Simulation summary

[DFT-r2SCAN] cubic LiY3Zn4 (Im-3m, #229): net magnetic moment = 0.00 μB per atom
[DFT-HSE06] rhombohedral perovskite LaAlO3: net magnetic moment = 0.00 μB per atom
[DFT-HSE06] orthorhombic Li2GeSe3 (Cmc21, #36): calculated least direct gap = 2.73 eV, calculated band gap with spin-orbit coupling = 2.45 eV
[r²SCAN+rVV10] orthorhombic NaZn3AlSe5 (P212121, #19): net magnetic moment = 0.00 μB per atom
[DFT-r2SCAN] monoclinic Os4ZnAl6Si(111) (P21, #4) (remark: may be polar): surface energy = 2.24 J/m²
[DFT-r2SCAN] KY2CuS4 (Cmcm), neutral S vacancy: change of the net moment by a vacancy = 0.00 μB
[DFT-r2SCAN] orthorhombic InGaO3(011) (Pna21, #33) (remark: may be polar): surface energy = 1.12 J/m²
[DFT-r2SCAN] triclinic Na23Nb8O32 (P1, #1): volume = 12.3 Å³ per atom
[r²SCAN+rVV10] orthorhombic Be(HCO3)2 (C2221, #20): density = 2.07 g/cm³, energy above competing phases = 14 meV/atom, cohesive energy = 5.32 eV/atom
[DFT-r2SCAN] rhombohedral InB4O6 (R-3, #148): volume = 12.3 Å³ per atom
[DFT-r2SCAN] cubic Fe6GaGe (Fm-3m, #225): bulk modulus = 157 GPa
[DFT-r2SCAN] SrCa2O3 (I4/mmm): volume = 15.0 Å³ per atom
[r²SCAN+rVV10] monoclinic CsTaWO5F2(201) (Cm, #8) (remark: may be polar): surface energy = 0.87 J/m²
[optB86b-vdW] triclinic Bi5HfO7(NO3)4F (P1, #1): net magnetic moment = 0.00 μB per atom
[DFT-r2SCAN] tetragonal Ta2WZn2 (I4/mmm, #139): net magnetic moment = 0.00 μB per atom
[G0W0 from HSE06] orthorhombic SO2 (Aea2, #41), start: HSE06: least direct gap by G0W0 from HSE06 = 7.71 eV, excess of the least direct gap over the band gap by G0W0 from HSE06 = 0.77 eV
[DFT-PBEsol] trigonal Pd8InB(10-10) (P-3m1, #164): surface energy = 1.72 J/m²
[DFT-r2SCAN] cubic YBi3O6(111) (Ia-3, #206): surface energy = 0.29 J/m²
[r²SCAN+rVV10] monoclinic K2MgHfTe4 (P2/m, #10): formation energy = -1.14 eV per atom
[DFT-HSE06] monoclinic Cu4Si4As4SeS3 (Pm, #6): formation energy = -0.35 eV per atom
[BEEF-vdW] orthorhombic Pt3InSn5 (Imm2, #44), H_{i} (remark: in a cell of 18 atoms): binding energy of one added H atom = -1.00 eV, volume that one added H atom takes up = 7.7 Å³
[r²SCAN+rVV10] CsBaMgF5 (P4/nmm): net magnetic moment = 0.00 μB per atom
[DFT-r2SCAN] trigonal TlPt2Se3 (P-3m1, #164): density = 9.51 g/cm³, energy above competing phases = -61 meV/atom, cohesive energy = 4.02 eV/atom
[DFT-r2SCAN] LiTaN2 (R-3m): calculated least direct gap = 2.26 eV
[DFT-HSE06] rhombohedral Mg11Al6Ti6O32 (R-3m, #166): volume = 10.3 Å³ per atom
[DFT-r2SCAN] AgTi2O5 (Cmcm): formation energy = -2.43 eV per atom
[DFT-r2SCAN] hexagonal CuW2N3 (P-6m2, #187): volume = 10.8 Å³ per atom
[DFT-r2SCAN] honeycomb Na2IrO3: bulk modulus = 108 GPa [experiment: bulk modulus = 89.9 GPa (single crystal, high-pressure single-crystal X-ray diffraction)]
[DFT-r2SCAN] rhombohedral Fe3Te4(01-12) (R-3, #148) (remark: perhaps lowered by a distortion): surface energy = 0.17 J/m²
[DFT-r2SCAN] tetragonal FeCo2Ni (P4/mmm, #123): volume = 10.9 Å³ per atom
[DFT-PBEsol] trigonal Y2Pt4GaPb (P-3m1, #164): net magnetic moment = 0.00 μB per atom
[RPBE] NaC6Sb3 (P-3m1), (0001) surface, slab: large: adsorption energy of OH by RPBE = 1.49 eV, adsorption energy of OOH by RPBE = 4.72 eV, adsorption energy of OH less that of OOH by RPBE = -3.23 eV